According to PBEsol, BaAs₃ in P2₁/c, #14 has an onset of strong absorption (10 per μm) of 1.299 eV, a reflectance at 589 nm of 45.32 %, a refractive index at 589 nm of 4.022, an extinction coefficient at 589 nm of 2.050, a refractive index at 193 nm of 1.113 and an extinction coefficient at 193 nm of 2.298.
At the PBEsol level, CsO₄Cl in P4₂/nmc, #137 shows a lowest optical phonon at the zone centre (negative if imaginary) of 32.55 cm⁻¹, a mean electronic relative permittivity of 2.226, a long-wavelength refractive index (mean over directions) of 1.492 and a birefringence (extraordinary less ordinary index) of 0.000. In experiments on CsO4Cl (Pnma), the refractive index is 1.479 (at 589 nm).
According to HSE06, Nb₁₀Pb₇ in P3̄1m, #162 (-2.4% biaxial strain in the (0001) plane, other dimensions held) has a density of states within about 0.4 eV of the Fermi level of 0.473 states/eV per atom, an energy relative to the unstrained cell of 24.65 meV/atom and a mean in-plane stress, positive in tension of -8.458 GPa.
At the HSE06 level, ordered LuAs₀.₂₅P₀.₇₅ in Pm3̄m, #221 (remark: doubtful: it includes the strain energy of another functional's geometry) shows an energy of formation of -1.73 eV/atom.
At the r2SCAN+D3(BJ) level, 4Ha-TaSe₂ (+4.5% biaxial strain in the (0001) plane) shows a strain normal to the (0001) plane of -2.317 %.
According to vdW-DF2, RbNaIrF₆ in P312, #149 has a largest spin moment on one atom of 0.712 μB.
At the HSE06+D3(BJ) level, C₂H₄Sb₄ in P2₁/c, #14 (+1% biaxial strain in the (010) plane) shows a density of states within about 0.4 eV of the Fermi level of 0.119 states/eV per atom.
At the GFN1-xTB (tight binding) level, Ga₂Al₄P₅As in Cm, #8 shows a volume of 21.8 Å³/atom.
At the r2SCAN level, RaSr2PdO5 in Immm (+1.6% uniaxial strain along [010]) shows a lattice constant a of 3.981 Å, a lattice constant b of 6.129 Å, a lattice constant c of 11.67 Å, a density of 6.854 g/cm³, a mean distance to the nearest neighbour of 2.239 Å and a shortest distance from Ra to its first shell of neighbours of 2.993 Å.
At the HSE06 level, tetragonal Nb₅Ge₃ (at 15 GPa) shows a density of states within about 0.4 eV of the Fermi level of 0.323 states/eV per atom.
At the PBEsol level, IrGa in Pnma, #62 shows a density of states within about 0.4 eV of the Fermi level of 0.602 states/eV per atom, a shear modulus (Hill average) of 50.31 GPa, a Young's modulus (Hill average) of 138.7 GPa, a Poisson's ratio (Hill average) of 0.378, a longitudinal speed of sound in a polycrystal of 4.169 km/s and a transverse speed of sound in a polycrystal of 1.844 km/s.
At the BLYP+U level, YSb2O4Cl in P4/mmm shows a mean electron mass of 0.31 m_e.
According to GW (G₀W₀@PBE), ordered MgS₀.₅Se₀.₅ in P3m1, #156 has a calculated smallest direct gap of 4.467 eV.
According to r2SCAN, Y4AuAsSe2 in P2/m (+0.8% uniaxial strain along [010]) has a density of states within about 0.2 eV of the Fermi level of 0.543 states/eV per atom, an energy relative to the unstrained cell of 0.408 meV/atom and a uniaxial stress, positive in tension of 0.696 GPa.
According to SevenNet-0+D3(BJ) (machine-learned potential), La2Y3ScO9 in P3m1 (remark: without LO-TO splitting) has a top optical phonon of 607 cm-1.
At the HSE06 level, SrMgZn₂Ga₂ in P3̄m1, #164 shows a density of states within about 0.2 eV of the Fermi level of 0.281 states/eV per atom.
At the r2SCAN level, ordered HgS₀.₅Se₀.₂₅Te₀.₂₅ in P4̄m2, #115 shows an elastic constant C44 of 5.73 GPa and a longitudinal speed of sound in a polycrystal of 2.854 km/s.
According to HSE06, rutile-type NiF₂ has a net moment of 0.00 μB/atom.
At the rev-vdW-DF2 level, SnZrSe3Te in Pm shows a volume of 27.9 Å³/atom.
At the PBEsol level, ordered Zr₂Te₂.₅S₀.₅ in C2/m, #12 (+1.5% biaxial strain in the (010) plane) shows an energy relative to the unstrained cell of 4.381 meV/atom and a mean in-plane stress, positive in tension of 1.826 GPa.
At the TM level, purple plague (AuAl₂) in Fm3̄m, #225 (+2% uniaxial strain along [110]) shows a density of states within about 0.2 eV of the Fermi level of 0.303 states/eV per atom, a mean Fermi velocity of 10.71 10⁵ m/s, an energy relative to the unstrained cell of 1.923 meV/atom and a uniaxial stress, positive in tension of 2.051 GPa.
At the r2SCAN level, Ti3W2Rh in I4/mmm (I4/mmm order with 56% unlike pairs) (remark: doubtful) shows an energy relative to the P4/mmm order of 3.624 meV/atom.
According to SevenNet-l3i5 (machine-learned potential), HfNb₃Co₈Cu₄ in Pm3̄m, #221 has a bulk modulus of 213 GPa.
According to LDA, SiSe₂ in I4̄2d, #122 has a volume of 24.3 Å³/atom. In experiments on SiSe2 (Ibam), the volume is 28.25 Å³/atom (diffraction).